{"compound": "Ba₃Sr₃Pd₄", "space_group": "Amm2", "method": "DFT (r2SCAN)", "barium 5p occupation number per atom": 6.0, "barycentre of the filled part of the Ba 5p band referenced to the Fermi energy [eV]": -13.92, "palladium 4d occupation number per atom": 9.7, "barycentre of the filled part of the Pd 4d band referenced to the Fermi energy [eV]": -2.47}
{"compound": "Nb4CoGa", "space_group": "P4/mcc", "method": "DFT (r2SCAN)", "hyperbolic bandwidth [eV]": 0.00, "average interband contribution to Im(ε) in the 800–2500 nm range": 49}
{"compound": "Rb₂Pu₂VSe₆", "space_group": "C2/m", "method": "r2SCAN+rVV10", "volume [A^3/atom]": 31}
{"compound": "Na₂BiCuF₈", "space_group": "P-1", "method": "DFT (r2SCAN)", "electron effective mass m* [m0]": 9.00}
{"compound": "Ag₃GeP₇", "space_group": "P2₁/m", "method": "DFT (r2SCAN)", "stiffness coefficient c44 [GPa]": 29.0, "stiffness coefficient c55 [GPa]": 24.7, "stiffness coefficient c66 [GPa]": 48.6, "stiffness coefficient c15 [GPa]": 13.4, "stiffness coefficient c25 [GPa]": -11.3, "stiffness coefficient c35 [GPa]": 4.1}
{"compound": "La3GdO4Cl4", "space_group": "Pmm2", "method": "DFT (r2SCAN)", "hole effective mass along the b axis [m0]": 2.2, "hole effective mass along [100] [m0]": 2.2, "hole eff. mass (c direction) [m0]": 3.6}
{"compound": "K₂Co(SeO₄)₂·2H₂O", "space_group": "P-1", "method": "r2SCAN+U", "electron effective mass m* [m0]": 0.62}
{"compound": "SmN", "space_group": "Fm-3m", "method": "hybrid DFT (HSE06)", "remark": "4f levels left out", "calculated smallest direct gap [eV]": 0.88, "measured": "SmN (rock salt, Fm-3m): smallest direct gap = 1.0 eV (film, 300 K, optical reflection and transmission)"}
{"compound": "TlMnFeCl₆", "space_group": "P312", "method": "r2SCAN+U+rVV10", "Bader partial charge averaged over Tl sites [e]": 0.80, "Bader partial charge averaged over Mn sites [e]": 1.46, "Bader partial charge averaged over Fe sites [e]": 1.69, "Bader partial charge averaged over Cl sites [e]": -0.66}
{"compound": "Ca₃In₄Ge₂", "space_group": "P-62m", "method": "DFT (r2SCAN)", "stiffness coefficient c11 [GPa]": 79.5, "stiffness coefficient c12 [GPa]": 38.8, "stiffness coefficient c13 [GPa]": 26.9, "stiffness coefficient c33 [GPa]": 86.8, "stiffness coefficient c44 [GPa]": 20.1}
{"compound": "spinel MgSc₂Te₄", "method": "r2SCAN+rVV10", "mean Mg Bader volume [Å3]": 7.6, "mean Sc Bader volume [Å3]": 11.9, "mean Te Bader volume [Å3]": 46.9}
{"compound": "SbTeSe4", "space_group": "P2/m", "method": "r2SCAN+rVV10", "hyperbolic bandwidth [eV]": 0.00, "average interband contribution to Im(ε) in the 800–2500 nm range": 9.1}
{"compound": "Cu2WSe4", "space_group": "P-42m", "method": "r2SCAN+rVV10", "n-type DOS effective mass [m0]": 1.5, "CB effective density of states at 300 K [per cm³]": 4.7e+19, "E_CB2 − E_CB1 [eV]": 0.60, "hole effective mass mp* [m0]": 1.0, "density of states effective mass of holes [m0]": 2.5, "Nv at 300 K [per cm³]": 1e+20}
{"compound": "Ca₅Pt₂Au₂", "space_group": "Cmce", "method": "DFT (r2SCAN)", "volume [A^3/atom]": 25}
{"compound": "SrNi₂Pt", "space_group": "R-3m", "method": "DFT (r2SCAN)", "formation energy per atom [eV/atom]": -0.3}
{"compound": "Heusler TbCu₂In", "method": "DFT (r2SCAN)", "stiffness coefficient c11 [GPa]": 144, "stiffness coefficient c12 [GPa]": 71.6, "stiffness coefficient c44 [GPa]": 49.9}